Relaxed structures from a DFT study of interstitial Cr in NbO2 (I41/a)

They can include metastable forms and reference structures, such as a clean host or a free molecule. Learned potentials proposed many of the starting structures, and made any amorphous part.

A periodic cell (1 Cr, 32 Nb and 64 O atoms), relaxed in DD-RSH-CAM with forces of up to 0.13 eV/Å left:
97
Lattice="-6.8629 -6.8629 -2.9952 -6.8629 6.8629 -2.9952 0 0 -11.981" pbc="T T T"
Nb -12.023 -1.538 -16.621
O -12.041 0.383 -16.481
O -7.041 -5.028 -14.985
O -10.638 -1.675 -15.01
O -10.111 1.631 -14.996
O -7.06 1.713 -14.974
Nb -8.709 -1.689 -14.823
Nb -5.141 -1.868 -13.713
Nb -8.578 1.822 -13.671
O -8.581 -3.213 -13.486
O -5.18 0.236 -13.54
O -5.188 3.167 -13.496
O -8.624 3.756 -13.469
O -8.524 -0.189 -13.435
O -12.021 0.259 -13.437
O -5.123 -3.823 -13.259
Nb -5.279 1.7 -12.252
Nb -8.475 -1.729 -12.166
Nb -1.877 -1.74 -12.159
O -7.193 -5.187 -12.013
O -6.494 -1.739 -11.967
O -3.79 -1.669 -11.974
O -9.932 1.667 -11.964
O -7.184 1.717 -11.966
O -3.268 1.678 -11.967
O -6.564 5.161 -11.968
O -10.388 -1.654 -11.893
Nb -8.453 5.144 -11.879
Nb -5.298 -5.198 -11.765
Nb -11.851 1.689 -11.824
Nb -1.713 1.584 -10.677
O -5.131 3.091 -10.717
O -5.15 -3.793 -10.498
O -8.594 -3.132 -10.489
O -1.761 -0.366 -10.499
O -12.011 0.16 -10.518
O -8.621 3.651 -10.49
Nb -5.209 -1.599 -10.408
O -5.243 0.432 -10.445
Nb -8.585 -5.063 -10.297
O -8.279 -0.38 -10.282
Nb -8.59 1.651 -10.339
Nb -5.124 5.036 -10.283
O -7.055 -5.175 -9.011
O -6.596 -2.059 -8.973
O -3.777 -1.778 -9
O -10.663 -1.698 -8.952
Cr -6.551 -0.136 -9.015
O -10.109 1.625 -8.956
O -6.998 1.845 -9.015
O -3.096 1.843 -9.032
Nb -4.94 2.16 -9.005
O -6.72 5.149 -9.02
Nb -8.828 -1.842 -8.841
O -8.239 -0.293 -7.667
Nb -5.174 5.013 -7.724
Nb -5.191 -1.572 -7.579
O -1.785 -0.175 -7.632
O -5.231 0.442 -7.598
Nb -8.603 1.872 -7.646
O -8.581 3.773 -7.594
O -5.116 -3.68 -7.479
O -8.55 -3.283 -7.397
O -12.052 0.365 -7.441
Nb -12.086 -1.512 -7.326
O -5.116 3.074 -7.295
Nb -5.289 -5.193 -6.217
Nb -1.851 -1.663 -6.179
Nb -8.478 -1.745 -6.116
O -7.198 -5.181 -5.976
O -6.51 -1.729 -6.038
O -10.53 -1.647 -6.012
O -3.783 -1.631 -6.045
O -7.205 1.701 -6.026
O -3.272 1.666 -6.016
O -9.972 1.767 -6.04
O -6.535 5.14 -6.013
Nb -8.455 5.147 -5.824
Nb -5.307 1.707 -5.745
O -5.123 -3.823 -4.678
Nb -1.715 1.567 -4.666
O -8.597 -0.349 -4.564
O -8.613 -3.071 -4.527
O -1.703 -0.341 -4.49
O -5.178 0.192 -4.464
O -5.183 3.214 -4.5
O -8.567 3.604 -4.529
Nb -8.587 -5.041 -4.332
Nb -5.148 -1.877 -4.272
Nb -8.591 1.586 -4.322
O -3.558 -1.74 -3.058
Nb -4.996 1.71 -3.099
Nb -5.038 -4.825 -2.985
O -6.731 -1.746 -3.046
O -3.092 1.705 -2.985
O -6.697 5.171 -2.934
O -1.674 -0.21 -1.504

A periodic cell (1 Cr, 32 Nb and 64 O atoms), relaxed in DD-RSH-CAM with forces of up to 0.15 eV/Å left:
97
Lattice="-6.8629 -6.8629 -2.9952 -6.8629 6.8629 -2.9952 0 0 -11.981" pbc="T T T"
Nb -11.992 -1.56 -16.623
O -12.032 0.365 -16.47
O -7.031 -5.038 -14.974
O -10.619 -1.681 -15.005
O -10.113 1.64 -14.995
O -7.067 1.712 -14.964
Nb -8.683 -1.676 -14.813
Nb -5.13 -1.879 -13.714
Nb -8.586 1.828 -13.667
O -8.572 -3.197 -13.485
O -12.023 0.241 -13.45
O -5.201 0.235 -13.531
O -5.183 3.12 -13.481
O -8.611 3.754 -13.451
O -8.523 -0.17 -13.412
O -5.121 -3.833 -13.266
Nb -1.838 -1.754 -12.157
Nb -8.439 -1.715 -12.151
Nb -5.316 1.669 -12.23
O -7.188 -5.178 -12.021
O -6.475 -1.754 -11.977
O -3.744 -1.722 -12.028
O -3.3 1.64 -11.955
O -9.974 1.682 -11.999
O -7.205 1.734 -11.958
O -6.518 5.161 -11.976
O -10.367 -1.657 -11.891
Nb -8.413 5.178 -11.887
Nb -5.321 -5.245 -11.79
Nb -11.869 1.661 -11.828
Nb -1.729 1.595 -10.69
O -5.135 3.085 -10.723
O -5.151 -3.827 -10.509
O -8.581 -3.136 -10.488
O -1.712 -0.378 -10.535
O -12.02 0.139 -10.523
O -8.63 3.727 -10.501
Nb -5.124 -1.743 -10.441
O -5.33 0.424 -10.384
Nb -8.597 -5.061 -10.278
O -8.274 -0.36 -10.273
Nb -8.669 1.726 -10.319
Nb -5.099 5.016 -10.282
O -7.067 -5.171 -9.008
O -6.632 -1.924 -8.965
O -10.652 -1.705 -8.961
O -3.694 -1.692 -9.016
Cr -6.71 -0.003 -9.011
O -3.106 1.83 -9.029
O -7.042 1.895 -9.011
Nb -4.927 2.154 -9.01
O -6.701 5.147 -9.016
O -10.173 1.656 -8.936
Nb -8.811 -1.852 -8.833
O -8.263 -0.257 -7.661
O -1.751 -0.14 -7.666
O -5.312 0.444 -7.662
Nb -8.654 1.926 -7.652
Nb -5.152 5.002 -7.731
Nb -5.094 -1.677 -7.568
O -8.583 3.809 -7.58
O -5.124 -3.699 -7.489
O -12.059 0.355 -7.45
O -8.565 -3.294 -7.379
Nb -12.064 -1.524 -7.328
O -5.11 3.068 -7.302
Nb -5.316 -5.217 -6.224
Nb -1.819 -1.601 -6.176
Nb -8.432 -1.741 -6.106
O -7.214 -5.177 -5.969
O -10.513 -1.668 -6.018
O -6.5 -1.739 -6.038
O -3.733 -1.643 -5.98
O -7.226 1.71 -6.03
O -3.289 1.651 -6.019
O -9.997 1.752 -6.02
O -6.516 5.134 -6.02
Nb -5.34 1.695 -5.767
Nb -8.429 5.15 -5.82
O -5.153 -3.823 -4.687
Nb -1.733 1.571 -4.661
O -8.589 -0.336 -4.567
O -8.553 3.588 -4.557
O -8.605 -3.062 -4.514
O -1.687 -0.326 -4.451
O -5.185 0.174 -4.478
O -5.183 3.206 -4.508
Nb -8.603 -5.041 -4.319
Nb -5.131 -1.879 -4.271
Nb -8.597 1.59 -4.322
Nb -5.006 1.695 -3.137
Nb -5.065 -4.821 -3.003
O -6.721 -1.737 -3.047
O -3.548 -1.74 -3.037
O -3.116 1.691 -2.976
O -6.657 5.117 -2.925
O -1.665 -0.221 -1.485

A periodic cell (1 Cr, 32 Nb and 64 O atoms, charge +3, net moment 1 μB), relaxed in DD-RSH-CAM with forces of up to 0.19 eV/Å left:
97
Lattice="-6.8629 -6.8629 -2.9952 -6.8629 6.8629 -2.9952 0 0 -11.981" pbc="T T T"
Nb -11.99 -1.723 -16.682
O -11.978 0.216 -16.41
Nb -8.699 -2.078 -14.962
O -10.564 -1.838 -14.999
O -10.075 1.689 -14.928
O -7.087 1.666 -14.919
Nb -8.572 -5.047 -13.693
Nb -5.124 -1.609 -13.648
Nb -8.587 1.492 -13.625
O -5.128 -3.605 -13.456
O -8.57 -0.423 -13.464
O -5.193 3.129 -13.486
O -8.502 3.668 -13.505
O -11.975 0.408 -13.421
O -5.187 0.361 -13.438
O -8.559 -3.085 -13.274
Nb -11.954 -1.652 -13.337
Nb -5.301 -5.105 -12.16
Nb -8.4 5.098 -12.241
Nb -1.867 -1.783 -12.146
Nb -11.912 1.805 -12.119
Nb -5.317 1.814 -12.073
O -7.162 -5.145 -11.959
O -10.455 -1.692 -12.013
O -6.532 -1.693 -11.995
O -3.759 -1.708 -11.964
O -7.238 1.709 -11.957
O -6.482 5.129 -11.963
O -9.959 1.764 -11.937
O -3.345 1.801 -11.895
Nb -8.407 -1.713 -11.741
Nb -11.962 -1.711 -10.66
O -5.174 0.319 -10.68
O -5.132 -3.733 -10.49
O -8.552 -3.159 -10.472
O -1.651 -0.348 -10.51
O -8.577 -0.241 -10.473
O -11.985 0.458 -10.477
O -5.371 2.993 -10.368
Nb -5.108 -1.634 -10.268
Nb -8.652 1.779 -10.328
O -8.307 3.795 -10.344
O -10.632 -1.704 -8.981
O -6.692 -1.706 -9.017
Nb -4.937 1.281 -8.988
O -7.086 1.59 -8.977
O -3.123 1.609 -9.021
O -10.119 1.771 -8.957
Cr -6.762 3.506 -9.008
O -6.692 5.439 -8.988
O -7.042 -5.141 -8.945
O -3.483 -1.846 -8.93
Nb -8.718 -1.711 -8.9
Nb -5.117 -1.644 -7.729
O -1.717 -0.349 -7.707
O -5.345 3.065 -7.669
O -8.305 3.796 -7.678
O -12.024 0.379 -7.551
Nb -8.643 1.809 -7.606
O -5.164 -3.792 -7.489
O -8.6 -3.21 -7.504
O -8.58 -0.201 -7.499
Nb -12.005 -1.587 -7.337
O -5.172 0.312 -7.33
Nb -1.728 1.606 -7.276
Nb -8.396 -1.715 -6.223
O -3.356 1.794 -6.091
O -7.232 -5.14 -5.972
Nb -5.363 -5.136 -6.05
O -10.485 -1.704 -6.002
O -6.523 -1.743 -6.014
O -3.741 -1.673 -6.009
Nb -1.905 -1.282 -6.008
O -9.976 1.727 -6.02
O -7.245 1.697 -5.997
O -6.509 5.199 -6.026
Nb -11.916 1.735 -5.846
Nb -5.313 1.748 -5.804
Nb -8.4 5.14 -5.762
O -8.57 -3.056 -4.662
Nb -1.778 1.612 -4.716
O -5.148 -3.756 -4.552
O -8.579 -0.419 -4.498
O -5.179 0.207 -4.548
O -5.215 3.278 -4.505
O -8.572 3.583 -4.517
Nb -8.621 -5.024 -4.278
Nb -5.138 -1.799 -4.329
O -1.791 -0.338 -4.31
Nb -8.583 1.482 -4.328
Nb -5.03 1.731 -3.174
O -7.003 -5.117 -3.061
O -3.605 -1.787 -3.052
O -6.651 -1.78 -2.999
O -6.65 5.158 -2.976
O -3.165 1.729 -2.947
O -1.717 -0.234 -1.465

A periodic cell (1 Cr, 32 Nb and 64 O atoms, net moment 2 μB), relaxed in DD-RSH-CAM with forces of up to 0.21 eV/Å left:
97
Lattice="-6.8629 -6.8629 -2.9952 -6.8629 6.8629 -2.9952 0 0 -11.981" pbc="T T T"
Nb -11.861 -1.385 -16.604
O -12.019 0.448 -16.452
Nb -8.665 -2.089 -14.967
O -10.57 -1.736 -15.006
O -10.147 1.605 -15.005
O -6.933 -4.983 -14.938
O -7.143 1.914 -14.818
O -6.546 4.934 -14.821
Nb -8.544 -4.991 -13.692
Nb -5.147 -1.857 -13.683
O -5.247 0.215 -13.567
Nb -8.703 1.394 -13.61
O -8.549 -0.454 -13.464
O -12.072 0.204 -13.484
O -5.069 3.07 -13.511
Cr -6.912 3.476 -13.461
O -8.826 3.615 -13.537
O -5.111 -3.811 -13.24
O -8.582 -3.041 -13.249
O -7.256 1.966 -12.169
O -6.473 4.936 -12.171
Nb -5.148 1.511 -12.108
O -7.183 -5.155 -11.979
O -10.427 -1.682 -11.995
O -6.561 -1.706 -11.997
Nb -1.934 -1.68 -12.018
O -3.847 -1.646 -11.973
O -10.002 1.64 -11.991
O -3.218 1.677 -11.988
Nb -11.906 1.686 -11.852
Nb -5.316 -5.151 -11.697
Nb -8.467 -1.696 -11.684
O -5.109 3.029 -10.7
O -8.638 3.847 -10.688
O -5.176 -3.717 -10.458
O -1.685 -0.158 -10.546
O -12.077 0.153 -10.536
O -8.571 -3.13 -10.445
O -8.513 -0.213 -10.448
O -5.17 0.343 -10.44
Nb -5.21 -1.571 -10.325
Nb -8.606 1.919 -10.264
Nb -5.119 4.949 -10.275
Nb -1.718 -1.633 -9.234
O -7.087 -5.165 -9.057
O -6.731 4.988 -9.051
O -10.652 -1.69 -8.996
O -6.7 -1.707 -9.014
O -3.721 -1.672 -8.993
O -10.166 1.688 -8.965
O -3.127 1.783 -8.976
O -6.996 1.881 -9.012
Nb -5.011 2.044 -8.967
Nb -8.714 4.822 -8.951
Nb -8.747 -1.69 -8.82
Nb -8.582 1.897 -7.71
Nb -5.161 4.978 -7.701
Nb -5.188 -1.512 -7.632
O -5.184 -3.666 -7.511
O -8.563 -3.212 -7.483
O -1.718 -0.343 -7.511
O -8.557 -0.149 -7.513
O -12.033 0.374 -7.453
O -5.16 0.384 -7.49
Nb -11.989 -1.514 -7.338
Nb -1.753 1.521 -7.327
O -5.121 3.045 -7.277
O -8.566 3.831 -7.267
Nb -5.275 -5.19 -6.235
Nb -8.381 -1.682 -6.221
O -7.178 -5.162 -5.99
O -3.736 -1.769 -6.022
O -10.447 -1.651 -5.979
O -6.503 -1.7 -5.954
O -7.202 1.717 -5.962
O -3.22 1.663 -5.979
O -6.517 5.162 -5.96
O -9.959 1.781 -5.947
Nb -5.311 1.693 -5.726
Nb -8.431 5.189 -5.662
O -5.117 -3.812 -4.691
O -8.595 -3.04 -4.699
Nb -1.683 1.499 -4.641
O -1.673 -0.382 -4.512
O -8.532 -0.344 -4.485
O -5.197 0.155 -4.428
O -5.129 3.211 -4.438
O -8.579 3.661 -4.417
Nb -8.514 -4.982 -4.268
Nb -5.103 -1.878 -4.255
Nb -8.596 1.544 -4.329
Nb -4.899 1.676 -3.141
Nb -4.99 -4.764 -2.992
O -6.728 -1.876 -3.017
O -3.535 -1.666 -2.978
O -3.049 1.67 -2.993
O -1.662 -0.134 -1.401

A periodic cell (1 Cr, 32 Nb and 64 O atoms), relaxed in DD-RSH-CAM with forces of up to 0.16 eV/Å left:
97
Lattice="-6.8629 -6.8629 -2.9952 -6.8629 6.8629 -2.9952 0 0 -11.981" pbc="T T T"
Nb -11.863 -1.383 -16.603
O -12.026 0.448 -16.449
Nb -8.666 -2.086 -14.967
O -10.572 -1.733 -15.003
O -10.149 1.611 -15.005
O -6.94 -4.982 -14.937
O -7.134 1.903 -14.813
O -6.543 4.911 -14.809
Nb -8.551 -4.991 -13.691
Nb -5.147 -1.861 -13.686
O -5.241 0.232 -13.576
Nb -8.711 1.397 -13.607
O -8.552 -0.451 -13.46
O -12.077 0.204 -13.482
O -5.017 3.083 -13.55
O -8.795 3.614 -13.536
Cr -6.877 3.43 -13.442
O -8.582 -3.039 -13.251
O -5.115 -3.81 -13.243
O -6.468 4.916 -12.17
Nb -5.164 1.533 -12.135
O -7.265 1.947 -12.145
O -7.185 -5.151 -11.982
O -10.428 -1.683 -11.99
O -6.558 -1.695 -11.998
Nb -1.926 -1.681 -12.017
O -3.843 -1.647 -11.979
O -10.009 1.645 -11.99
O -3.228 1.679 -11.98
Nb -11.913 1.687 -11.853
Nb -5.318 -5.149 -11.692
Nb -8.465 -1.695 -11.682
O -5.121 3.028 -10.704
O -8.639 3.846 -10.682
O -5.179 -3.708 -10.459
O -1.686 -0.161 -10.538
O -12.08 0.153 -10.535
O -8.566 -3.129 -10.446
O -8.516 -0.212 -10.446
O -5.174 0.355 -10.45
Nb -5.204 -1.56 -10.33
Nb -8.615 1.917 -10.257
Nb -5.119 4.952 -10.272
Nb -1.713 -1.633 -9.232
O -7.086 -5.163 -9.066
O -10.65 -1.687 -8.991
O -6.696 -1.702 -9.017
O -3.716 -1.671 -8.994
O -10.173 1.683 -8.959
O -3.128 1.787 -8.975
O -7.004 1.881 -9.007
Nb -5.016 2.038 -8.975
O -6.728 4.988 -9.044
Nb -8.715 4.82 -8.947
Nb -8.744 -1.688 -8.824
Nb -8.588 1.896 -7.705
Nb -5.16 4.975 -7.696
Nb -5.185 -1.514 -7.635
O -5.192 -3.667 -7.508
O -8.557 -3.209 -7.486
O -1.718 -0.344 -7.51
O -8.557 -0.15 -7.513
O -12.043 0.373 -7.452
O -5.159 0.382 -7.495
Nb -11.996 -1.52 -7.334
Nb -1.754 1.519 -7.332
O -5.118 3.042 -7.281
O -8.567 3.83 -7.261
Nb -5.282 -5.192 -6.233
Nb -8.384 -1.681 -6.219
O -7.183 -5.161 -5.983
O -3.737 -1.77 -6.023
O -6.504 -1.697 -5.959
O -10.449 -1.643 -5.981
O -7.199 1.716 -5.959
O -3.218 1.661 -5.982
O -6.519 5.161 -5.958
O -9.964 1.777 -5.944
Nb -5.31 1.69 -5.732
Nb -8.431 5.189 -5.657
O -5.12 -3.812 -4.693
O -8.598 -3.038 -4.701
Nb -1.679 1.499 -4.644
O -1.669 -0.381 -4.514
O -8.534 -0.342 -4.482
O -5.188 0.152 -4.436
O -5.124 3.21 -4.449
O -8.584 3.658 -4.415
Nb -8.522 -4.981 -4.265
Nb -5.106 -1.879 -4.255
Nb -8.597 1.548 -4.324
Nb -4.888 1.679 -3.151
Nb -4.996 -4.767 -2.993
O -6.729 -1.868 -3.018
O -3.536 -1.666 -2.974
O -3.04 1.668 -3.004
O -1.663 -0.131 -1.397

A periodic cell (32 Nb and 64 O atoms), relaxed in HSE06 with forces of up to 0.22 eV/Å left:
96
Lattice="-6.8629 -6.8629 -2.9952 -6.8629 6.8629 -2.9952 0 0 -11.981" pbc="T T T"
Nb -12.004 -1.512 -16.607
O -12.016 0.399 -16.428
O -7.03 -5.101 -14.964
O -10.632 -1.714 -14.986
O -10.114 1.687 -14.976
O -7.05 1.701 -14.954
Nb -8.705 -1.715 -14.793
Nb -5.133 -1.887 -13.698
Nb -8.579 1.846 -13.658
O -5.161 0.243 -13.53
O -5.176 3.118 -13.477
O -8.574 3.758 -13.469
O -8.569 -3.256 -13.431
O -8.552 -0.183 -13.44
O -12.025 0.242 -13.432
O -5.145 -3.824 -13.255
Nb -1.843 -1.725 -12.16
Nb -5.304 1.66 -12.245
Nb -8.438 -1.715 -12.143
O -7.193 -5.175 -11.993
O -6.498 -1.706 -11.974
O -3.75 -1.712 -11.983
O -9.944 1.704 -12.003
O -7.186 1.694 -11.966
O -3.241 1.686 -11.994
O -6.524 5.158 -11.982
O -10.408 -1.717 -11.945
Nb -11.841 1.717 -11.848
Nb -8.433 5.142 -11.833
Nb -5.318 -5.194 -11.713
Nb -1.726 1.58 -10.674
O -5.149 3.043 -10.709
O -5.169 -3.727 -10.487
O -8.567 -3.11 -10.477
O -8.549 -0.329 -10.473
O -1.72 -0.332 -10.476
O -12.017 0.177 -10.537
O -5.147 0.392 -10.528
O -8.606 3.609 -10.55
Nb -8.601 -5.015 -10.297
Nb -5.152 -1.527 -10.348
Nb -8.577 1.574 -10.311
Nb -5.134 4.983 -10.269
O -7.055 -5.154 -9.027
O -10.613 -1.704 -8.984
O -6.653 -1.706 -9.032
O -3.649 -1.708 -9.035
O -10.11 1.691 -8.967
O -7.036 1.764 -8.991
O -3.145 1.775 -9.003
Nb -5.014 2.067 -9.003
O -6.732 5.087 -8.97
Nb -8.721 -1.719 -8.801
Nb -8.585 1.86 -7.664
Nb -5.142 4.984 -7.711
Nb -5.143 -1.499 -7.65
O -1.739 -0.181 -7.559
O -5.168 -3.635 -7.494
O -12.008 0.392 -7.475
O -5.151 0.392 -7.509
O -8.584 3.754 -7.483
O -8.571 -3.255 -7.447
O -8.587 -0.183 -7.443
Nb -12.019 -1.5 -7.33
O -5.136 3.041 -7.298
Nb -5.292 -5.175 -6.244
Nb -8.427 -1.72 -6.15
Nb -1.853 -1.712 -6.185
O -7.191 -5.168 -5.991
O -10.52 -1.713 -5.951
O -6.53 -1.698 -5.983
O -3.771 -1.71 -5.99
O -7.21 1.69 -5.999
O -3.256 1.692 -5.997
O -10.004 1.778 -5.977
O -6.501 5.16 -6.008
Nb -8.426 5.148 -5.819
Nb -5.319 1.69 -5.746
O -5.147 -3.82 -4.693
Nb -1.71 1.562 -4.67
O -8.592 -3.102 -4.514
O -8.605 -0.333 -4.51
O -1.7 -0.33 -4.5
O -5.149 0.175 -4.451
O -5.165 3.228 -4.491
O -8.54 3.605 -4.522
Nb -8.567 -5.005 -4.332
Nb -5.135 -1.881 -4.27
Nb -8.588 1.569 -4.307
Nb -4.975 1.714 -3.143
Nb -5.015 -4.791 -2.992
O -6.73 -1.766 -3.027
O -3.544 -1.721 -3.022
O -3.075 1.702 -2.982
O -6.65 5.155 -2.935
O -1.668 -0.187 -1.51

A periodic cell (32 Nb and 64 O atoms), relaxed in DD-RSH-CAM with forces of up to 0.25 eV/Å left:
96
Lattice="-6.8629 -6.8629 -2.9952 -6.8629 6.8629 -2.9952 0 0 -11.981" pbc="T T T"
Nb -12.005 -1.513 -16.604
O -12.016 0.394 -16.425
O -7.033 -5.099 -14.968
O -10.627 -1.714 -14.987
O -10.106 1.69 -14.981
O -7.057 1.703 -14.956
Nb -8.703 -1.715 -14.799
Nb -5.134 -1.882 -13.699
Nb -8.58 1.845 -13.66
O -5.162 0.251 -13.527
O -5.176 3.108 -13.475
O -8.575 3.753 -13.473
O -8.568 -3.248 -13.431
O -8.554 -0.189 -13.441
O -12.027 0.252 -13.44
O -5.145 -3.824 -13.267
Nb -1.841 -1.723 -12.161
Nb -5.305 1.658 -12.24
Nb -8.444 -1.713 -12.142
O -7.188 -5.172 -11.993
O -6.503 -1.705 -11.976
O -3.746 -1.71 -11.987
O -9.95 1.705 -12.005
O -7.182 1.694 -11.969
O -3.234 1.689 -11.995
O -6.531 5.157 -11.984
O -10.414 -1.721 -11.945
Nb -11.842 1.717 -11.849
Nb -8.437 5.145 -11.839
Nb -5.316 -5.193 -11.724
Nb -1.722 1.586 -10.68
O -5.148 3.041 -10.702
O -8.605 3.616 -10.558
O -5.168 -3.736 -10.494
O -8.571 -3.114 -10.477
O -8.553 -0.322 -10.476
O -1.721 -0.322 -10.478
O -12.018 0.184 -10.537
O -5.146 0.392 -10.529
Nb -5.154 -1.531 -10.354
Nb -8.597 -5.016 -10.297
Nb -8.578 1.579 -10.314
Nb -5.137 4.988 -10.272
O -7.06 -5.152 -9.028
O -10.608 -1.703 -8.984
O -6.647 -1.705 -9.04
O -3.656 -1.707 -9.043
O -10.104 1.695 -8.966
O -7.043 1.767 -8.995
O -3.147 1.777 -9.006
Nb -5.013 2.063 -8.995
O -6.729 5.086 -8.973
Nb -8.72 -1.717 -8.805
Nb -5.144 -1.5 -7.652
Nb -8.582 1.857 -7.666
Nb -5.145 4.992 -7.711
O -1.738 -0.186 -7.562
O -5.167 -3.641 -7.498
O -12.007 0.386 -7.478
O -5.152 0.385 -7.514
O -8.583 3.748 -7.485
O -8.572 -3.247 -7.449
O -8.585 -0.186 -7.442
Nb -12.021 -1.5 -7.333
O -5.134 3.042 -7.312
Nb -5.29 -5.171 -6.242
Nb -8.43 -1.719 -6.152
Nb -1.851 -1.712 -6.186
O -7.187 -5.166 -5.996
O -6.536 -1.698 -5.988
O -3.767 -1.711 -5.996
O -7.203 1.693 -5.998
O -3.25 1.694 -6.002
O -10.009 1.78 -5.979
O -6.506 5.159 -6.007
O -10.528 -1.71 -5.948
Nb -5.315 1.698 -5.753
Nb -8.431 5.148 -5.822
O -5.146 -3.817 -4.687
Nb -1.709 1.564 -4.67
O -8.59 -3.108 -4.518
O -8.603 -0.327 -4.511
O -1.701 -0.325 -4.505
O -5.149 0.182 -4.455
O -5.162 3.225 -4.492
O -8.542 3.614 -4.524
Nb -8.565 -5.008 -4.335
Nb -5.137 -1.872 -4.273
Nb -8.586 1.572 -4.312
Nb -4.976 1.714 -3.146
Nb -5.014 -4.796 -2.997
O -6.726 -1.767 -3.028
O -3.548 -1.723 -3.027
O -3.078 1.704 -2.986
O -6.645 5.158 -2.933
O -1.67 -0.191 -1.516
